Calculated properties

1. Sr2HfZrO6 (space group #87): WC (remark: doubtful: it includes the strain energy of another functional's geometry) ΔH_mix relative to SrZrO3 (I4/mcm) and SrHfO3 (I4/mcm) -0.109 meV atom⁻¹
2. InGa2P2As (100) (space group #44), 8.1 Å thick film: GGA-PBEsol EA 3.98 eV
3. In4AsPN2 (space group #111): DFT-LDA E_form -0.03 eV atom⁻¹
4. Sr2Si (space group Pnma): GGA-PBEsol unit-cell parameter a 7.972 Å, unit-cell parameter b 5.092 Å, c-axis length 9.490 Å; vs experimental value: a = 8.13, b = 5.16, c = 9.54 Å (diffraction, on the paper's own axes)
5. Sn2GeSe6 (space group #12), 2D sheet, 3L: PET-OMAD-S+D3(BJ) (machine-learned potential) energy of cleavage 0.63 J/m2
6. Sc8AlInN10 (space group #2): DFT-LDA (remark: doubtful: it includes the strain energy of another functional's geometry) E_form -2.02 eV atom⁻¹
7. Y2Al3GaN6 (space group #1): GGA-PBEsol mean separation ⟨d⟩ between gallium and its 4 closest neighbors 1.952 Å
8. WMoSe4 (space group C2/m), sheet, 1 layer: DFT-LDA EA 3.92 eV
9. ordered Zn0.5Cd0.5Se (space group #160), neutral vacancy on the zinc sublattice (V(Zn)), 28-atom cell, μ_i = μ_i(pure element): GGA-PBE (remark: doubtful: it includes the strain energy of another functional's geometry) defect formation enthalpy ΔH_f 2.96 eV
10. ordered W0.5Mo0.5O3 (space group #6), 2D sheet, 1L: optB88-vdW (remark: doubtful) EA 7.73 eV
11. BiNbC2 (space group R3m): optB88-vdW theoretical electronic band gap 0.33 eV
12. cubic aluminium nitride (110) (space group #216), 4.6 Å thick film: r²SCAN E_vac − E_VBM 5.31 eV; vs experimental value: AlN (P63mc): ionisation energy = 9.5 eV (air-exposed epitaxial film, unchanged after sputter and anneal, synchrotron ARUPS)
13. Sc2Al2SiO8 (space group #8): GGA-PBE cell volume per atom 11.2 Å^3/atom
14. Sb4AsTe4Br, sheet: r²SCAN (remark: doubtful) EA 4.57 eV
15. ScZr2C3 (space group I4/mmm), (001) surface, 13.8 Å film: GGA-PBEsol electronic DOS in a window of about ±0.2 eV centered on the Fermi energy 0.439 states/eV per atom
16. PtPb (10-10) (space group #194), 3.8 Å thick film: GGA-PBE average nearest-neighbor distance 2.807 Å, height difference between the highest and lowest nuclei in the film 2.311 Å, closest atom–atom distance 2.774 Å
17. Ta2ZrN3 (10-10) (space group #189), 4.6 Å thick film: GGA-PBE average nearest-neighbor distance 2.002 Å, height difference between the highest and lowest nuclei in the film 3.918 Å, closest atom–atom distance 1.929 Å
18. lacunar spinel Mo4GaSe8: DFT-LDA (remark: doubtful: it includes the strain energy of another functional's geometry) E_form -0.60 eV atom⁻¹
19. trigonal diindium trisulfide (space group #164), 2D sheet, 2L: PBE+D3 E_vac − E_VBM 6.78 eV
20. Ir2AgCu2Al5 (space group #8), neutral vacancy on the aluminum sublattice (V(Al)) (next to 2 Ag, 2 Al, 3 Cu and 3 Ir), calculated in a cell of 30 atoms: r²SCAN electronic DOS in a window of about ±0.4 eV centered on the Fermi energy 0.364 states/eV per atom
21. AlVN2H (space group P-6m2), under +2% of biaxial strain in the (0001) plane (on the ordered crystal's own axes): GGA-PBEsol electronic DOS in a window of about ±0.4 eV centered on the Fermi energy 0.276 states/eV per atom, spin polarisation in the vicinity of the Fermi level -11.59 %, largest local magnetic moment (spin contribution) 0.732 Bohr magnetons
22. Hg2ZnTe3 (space group #5): HSE06@PBE theoretical max. energy gap near E_F 0.832 eV, theoretical occupied-unoccupied gap 0.832 eV
23. ZrNbC2 (space group #166): GGA-PBEsol electronic DOS in a window of about ±0.4 eV centered on the Fermi energy 0.306 states/eV per atom
24. Ga5InN6 (space group #156), lead substituting for gallium (Pb(Ga)) (site 1 of 5), substitution level 1/15: GGA-PBE (remark: doubtful: the moment doesn't fit the electron count, so bands are partly filled on this k-mesh) total magnetization of the cell 0.875 Bohr magnetons, largest local magnetic moment (spin contribution) 0.142 Bohr magnetons
25. Sb2STe2 (space group #160): PBE0@PBE theoretical E_g^dir 1.086 eV
26. PdNiSi2 (010) (space group #11), 5.1 Å thick film: r²SCAN E_vac − E_F 4.59 eV
27. cubic lanthanum sesquioxide, lutetium substituting for lanthanum (Lu(La)) (site 2 of 2), substitution level 1/16: r²SCAN theoretical max. energy gap near E_F 3.659 eV, theoretical occupied-unoccupied gap 3.659 eV; vs experimental value: La2O3 (C-form, Ia-3): optical gap = 5.6 eV (film, onset of strong absorption, UV absorption edge)
28. rock-salt magnesium telluride (001), 9.0 Å thick film: HSEsol EA 4.38 eV
29. ordered NiGe0.5Si0.5 (space group #11): MACE-MPA-0 (machine-learned potential) Voigt–Reuss–Hill shear modulus 65.96 GPa, VRH-averaged elastic modulus E 172.5 GPa
30. Mg3Zn3TeSe5 (space group #157), antimony substituting for selenium (Sb(Se)) (next to 1 Mg and 3 Zn), 20% Sb doping: r²SCAN (remark: doubtful: the moment doesn't fit the electron count, so bands are partly filled on this k-mesh) theoretical max. energy gap near E_F 1.857 eV, theoretical occupied-unoccupied gap 0.000 eV
31. ordered Al0.25In0.75P (space group #215), neutral phosphorus interstitial (P(i)), calculated in a cell of 32 atoms: r²SCAN largest host-atom relaxation distance 1.245 Å
32. Ta3Fe (space group #225): PET-OMat-S (machine-learned potential) bulk elastic modulus 197 GPa